Simulation summary

r2SCAN run on PdHf7O16 (space group Cc), (22-3) surface (remark: may be polar) finished: surface energy = 1.53 J/m²
r2SCAN+U run on MgNiIr5CdB2 (space group Cmmm), (350) surface, no spin finished: surface energy = 2.03 J/m²
DD-RSH-CAM run on TbAgSe2 (space group Pnma) (remark: 4f levels left out) finished: calculated excess of the least direct gap over the band gap by DD-RSH-CAM = 0.02 eV
r2SCAN run on La₆N₈U (space group Fm-3m) finished: net moment = 0.00 μB per atom
AMSET in r2SCAN with spin-orbit coupling run on zinc diselenite (space group Pbcn), temperature: 300, carriers: holes, doping: 19 finished: mobility of holes at 300 K by AMSET = 7 cm²/(V s), Seebeck coefficient with 10¹⁹ holes per cm³ at 300 K by AMSET = 328 μV/K, peak power factor with holes at 300 K by AMSET = 6.2 μW/(cm K²)
r2SCAN run on Ir₂Nb₃Pt₆W (space group Pmm2) finished: shear modulus = 126 GPa, Young's modulus = 330 GPa
r2SCANh run on Ge₆IrNbO₂₄Zn₈ (space group P-1) finished: calculated band gap with spin-orbit coupling = 1.95 eV, energy above competing phases = 123 meV/atom
r2SCAN run on lead aluminate (space group Cm) finished: volume = 13.7 Å³ per atom [experiment: PbAl2O4 (P1): volume 14.14 Å³/atom (diffraction)]